Computed values

When Na₂ScBiSe₂S₂ in No. 10 is calculated with HSE06, the computed band gap is 2.43 eV.
When BaSrCuP₂ in No. 36 ((001) plane strained biaxially by +1%) is calculated with HSE06, the computed band gap is 0.00 eV.
When Mg₂PbZnTe₄ in No. 8 is calculated with GW (G0W0 from HSE06), the computed band gap is 1.85 eV.
We ran r²SCAN+D4 on LuAlB₂O₆ in No. 148 and found that its computed band gap is 6.46 eV.
When Ag2Zn2AlGaSe6 in P1 is calculated with r²SCAN+D4, the computed band gap is 0.83 eV.
We ran HSE06+D3(BJ) on C₄H₆O₂Se₂ in No. 2 (at the lattice parameters of C₄H₆O₂S₂) and found that its computed band gap is 2.71 eV.
We ran rev-vdW-DF2 on AgNCO in No. 8 and found that its computed band gap is 1.68 eV.
When InGa₆P₅As₂ in No. 160 is calculated with r²SCAN, the computed band gap is 0.84 eV.
When Mg₆Rh₂Pt in No. 164 ((0001) plane strained biaxially by +1%) is calculated with LDA, the computed band gap is 0.00 eV.
We ran HSE06 on CaZnBiSb in No. 139 (+1% (100) biaxial strain, out-of-plane dimension fixed) and found that its computed band gap is 0.00 eV.
When C₄H₁₀F₄PbS₂ in No. 14 is calculated with HSE06+D3, the computed band gap is 3.87 eV.
Experimentally, unstrained Si (Cmcm) has a band gap of 1.29 eV (powder, optical absorption edge). When open-framework Si (Si24) in Cmcm (+1.12% shear strain between [010] and [100]) is calculated with N12, the computed band gap is 0.54 eV.
When YRu in Pm-3m is calculated with MN12-SX, the computed band gap is 0.00 eV.
We ran HSE06 on Rb₂VSeCl₅ in No. 107 and found that its computed band gap is 2.01 eV.
When Sr₃Sb₂O₈ in No. 166 (+2% (0001) biaxial strain, out-of-plane dimension fixed) is calculated with GW (G0W0 from r²SCAN), the computed band gap is 4.94 eV.
When MgZnSeTe in No. 160 is calculated with HSE06, the computed band gap is 1.46 eV.
When MgCdZn₅O₇ in No. 160 (at 7.5 GPa) is calculated with BLYP, the computed band gap is 0.71 eV.
When Ru3PtNiAl5 in P4mm is calculated with r²SCAN+rVV10, the computed band gap is 0.00 eV.
We ran vdW-DF-cx on AgCuO2 in P21/c (+5.4% shear strain between [100] and [010]) and found that its computed band gap is 0.00 eV.
We ran GW (G0W0 from HSE06) on potassium manganese chloride in No. 221 ((111) plane strained biaxially by -2%) and found that its computed band gap is 6.68 eV.
When CaBeAsH in No. 156 (at the lattice parameters of CaBePH) is calculated with HSE06, the computed band gap is 1.87 eV.
We ran PBEsol on Nb₃Si₄C₇ in No. 160 and found that its computed band gap is 0.00 eV.
We ran r²SCAN on an isolated sheet of zinc iodide and found that its computed band gap is 2.47 eV.
We ran HSE06+D3(BJ) on C₁₀H₁₀F₆IN₂P in No. 12 ((100) plane strained biaxially by -1.5%) and found that its computed band gap is 4.69 eV.